| compound | symmetry | experiment | functional | remark | ω_max(Γ) [cm^-1] |
|---|---|---|---|---|---|
| Cr₂Hf₂C₃ | C2/m | - | r2SCAN | without LO-TO splitting | 740 |
| TaWAu | P4/nmm | - | EAM (force field) | doubtful: it relaxed to a cell whose proportions differ from the given one's by over 8%; without LO-TO splitting | 162 |
| NbW₆Mo₅ | Immm | - | PBEsol | without LO-TO splitting | 273 |
| ScAlGe | C2/m | - | PBEsol | without LO-TO splitting | 323 |
| WRhPt3Ni | Cmcm | - | PET-OMat-S (machine-learned potential) | without LO-TO splitting | 210 |
| La3Ag2Zn | P4/mmm | - | PBEsol | without LO-TO splitting | 122 |
| Fe₅Co₆Si | Immm | - | PET-OMat-S (machine-learned potential) | without LO-TO splitting | 314 |
| MgRh₃In₂ | Cmmm | - | PET-OMAD-S (machine-learned potential) | without LO-TO splitting | 291 |
| TiRh2Al3 | P4/mmm | - | PET-OMAD-S (machine-learned potential) | without LO-TO splitting | 376 |
| CaV2O6 | C2/c | CaV2O6 (C2/m): highest zone-centre phonon = 958 cm⁻¹ (powder, Raman spectroscopy) | PBEsol | without LO-TO splitting | 972 |
| Mn₂SnS₆ | C2/m | - | rVV10 | without LO-TO splitting | 335 |
| LaSbP2 | Cm | - | PBEsol | without LO-TO splitting | 317 |